Formula, Symmetry, System, experiment, Functional, Remark, Calculated E_gap [eV]
ordered Hg0.2Zn0.8Se, R3m, -, -, DFT-HSE06, -, 1.26
Sc3GeN2, P6_3/mmc, -, -, DFT-HSE06, -, 0.00
NpIrSn, Amm2, -, -, DFT-r2SCAN, -, 0.00
Y3CoO6, Cmc2_1, -, -, DFT-HSE06, -, 3.32
RbZnTiOF5, Imma, -, -, DFT-HSE06, -, 5.01
Li2CN2, I4/mmm, -, -, DD-r2SCANH, -, 6.64
Sr2Ag2NiO2Se2, I4/mmm, -, -, DFT-HSE06, -, 1.71
wulfenite (PbMoO4), -, start: r²SCAN, -, GW (G₀W₀@r2SCAN), -, 4.40
LuBi3O6, R-3, -, -, DFT-HSE06, -, 3.69
Na3BiO(OH)4·2H2O, P-1, -, -, r2SCAN+rVV10, -, 4.57
Zr6PtBi2, P-62m, -, -, DFT-r2SCAN, -, 0.00
GdBi3Fe4O12, Pm, -, -, DFT-HSE06, -, 3.02
α-ZnP2O6, C2/c, -, -, r2SCANh, -, 6.83
Sr3Ge2O7, I4/mmm, -, -, DFT-HSE06, -, 3.44
Ba3Al2P4, Pnma, -, -, DFT-HSE06, -, 2.02
Zr8O3N, P2/m, -, -, DFT-r2SCAN, -, 0.00
TlTaTeO6, P312, -, -, DFT-HSE06, -, 2.49
Cu2ZnSiTeSe3, P1, -, -, DFT-HSE06, -, 1.81
Ag2CdGeS4, Pmn21, -, "Ag2CdGeS4 (orthorhombic, Pna2_1, Pna21): band gap 2.32 eV", DD-RSH-CAM with spin-orbit coupling, -, 2.26
Cs2WO4, Pnma, -, -, DFT-HSE06, -, 6.17
CdZnTeSe, R3m, -, -, DFT-HSE06, -, 1.65
PrZnSbO, P4/nmm, -, -, DD-r2SCANH, 4f levels left out, 0.83
HfSi2O6, P42/mnm, -, -, DD-r2SCANH with spin-orbit coupling, -, 6.46
CdSbP, C2, -, -, DFT-HSE06, -, 0.71
BaAuO2, C2/m, -, -, an optimally tuned hybrid with spin-orbit coupling, -, 3.02
antifluorite Mg2Ge, Fm-3m, -, "band gap 0.53 eV (300 K, indirect)", an optimally tuned hybrid with spin-orbit coupling, -, 0.46
Cd2GeO4, R-3, -, Cd2GeO4 (amorphous): optical gap 3.4 eV, DFT-r2SCAN, -, 1.78
ZnAl2GeN4, Pmn2_1, -, -, G0W0 with spin-orbit coupling, -, 4.87
Hf2B3, Cmcm, -, -, DFT-r2SCAN, -, 0.00
CrSiSe3, R-3, -, -, DFT-HSE06, -, 2.06
perovskite SrGeO3, -, -, band gap 2.7 eV (cubic perovskite), DFT-HSE06, -, 1.97
Li2Tl2GeTe4, Ibam, -, -, DFT-HSE06, -, 0.94